Calculated properties

[r2SCAN] Pt-Au compound PtAu (space group Cmmm, no. 65): computed band-gap energy (incl. SOC) = 0.00 eV [experiment: Au0.5Pt0.5 (alloy): band gap 0 eV (metallic, no gap)]
[r2SCAN+rVV10] EuZn2Sb2 (europium zinc antimonide) (space group P-3m1, no. 164): computed band-gap energy (incl. SOC) = 0.00 eV [experiment: band gap 0.45 eV (295 K)]
[HSE06] Y3AsTe2 (space group C2/m, no. 12): computed band-gap energy (incl. SOC) = 0.00 eV
[HSE06] Mg2Pd4AuSb (magnesium palladium gold antimonide) (space group R-3m, no. 166): computed band-gap energy (incl. SOC) = 0.00 eV
[r2SCAN] Ag-Au-Sn compound Ag2AuSn (space group I-4m2, no. 119): computed band-gap energy (incl. SOC) = 0.00 eV
[HSE06] CuSI (space group C2/m, no. 12): computed band-gap energy (incl. SOC) = 0.00 eV
[r2SCAN] Mg-Au-Al compound Mg16AuAl12 (space group Cm, no. 8): computed band-gap energy (incl. SOC) = 0.00 eV
[r2SCAN] LaAuSi3 (lanthanum gold silicide) (space group I4mm, no. 107): computed band-gap energy (incl. SOC) = 0.00 eV
[r2SCAN] HfAgGe (hafnium silver germanide) (space group I4/mmm, no. 139): computed band-gap energy (incl. SOC) = 0.00 eV
[r2SCAN] Ti6Bi2N (titanium bismuth nitride) (space group P-3m1, no. 164): computed band-gap energy (incl. SOC) = 0.00 eV
[HSE06] PdPt3Si2 (space group Pmc21): computed band-gap energy (incl. SOC) = 0.00 eV
[HSE06] Y4Sb3P (space group Cmmm): computed band-gap energy (incl. SOC) = 0.00 eV
[r2SCAN] L10 PtCd: computed band-gap energy (incl. SOC) = 0.00 eV
[HSE06] Ca2BiAs2 (calcium bismuth arsenide) (space group P4/mbm, no. 127): computed band-gap energy (incl. SOC) = 0.00 eV
[HSE06] La2Pd4SbAs3 (space group P-4m2): computed band-gap energy (incl. SOC) = 0.00 eV
[r2SCAN] Li4MnU3Se8 (space group R-3m): computed band-gap energy (incl. SOC) = 0.00 eV